DFT results

r²SCAN gives YLu3Si4 (Cm) a volume of 20.3 Å³ per atom.
GGA-PBEsol predicts that Ta2Ag (P-1) (remark: doubtful: it relaxed to a cell whose proportions differ from the given one's by over 8%) has a volume of 17.5 Å³ per atom.
HSE gives Zn5S2Te3 (I-4m2) a volume of 25.1 Å³ per atom.
SevenNet-l3i5 (machine-learned potential) gives LuWN3 (C2/c) a volume of 15.3 Å³ per atom.
GGA-PBEsol predicts that Fr2ThI6 (P-3m1) has a volume of 46.6 Å³ per atom.
PET-OMat-S (machine-learned potential) predicts that HfSiS (P4/nmm) has a volume of 16.7 Å³ per atom. In the lab, HfSiS (P4/nmm) shows a volume of 16.52 Å³/atom (diffraction).
BLYP gives gamma-CuI (F-43m) a volume of 31.3 Å³ per atom. Experiment gives it a volume of 27.74 Å³/atom (diffraction).
PET-OMat-S (machine-learned potential) predicts that Hf2CSb (P63/mmc) has a volume of 17.5 Å³ per atom.
GGA-PBEsol predicts that PbGeSi3 (Imm2) has a volume of 23.9 Å³ per atom.
MACE-MPA-0 (machine-learned potential) gives Pd5Ni (R32) a volume of 14.9 Å³ per atom.
r2SCAN+rVV10 gives PbSnSSe (R3m) a volume of 26.5 Å³ per atom.
MACE-MPA-0 (machine-learned potential) gives V2Ni3 (Cmcm) a volume of 11.8 Å³ per atom.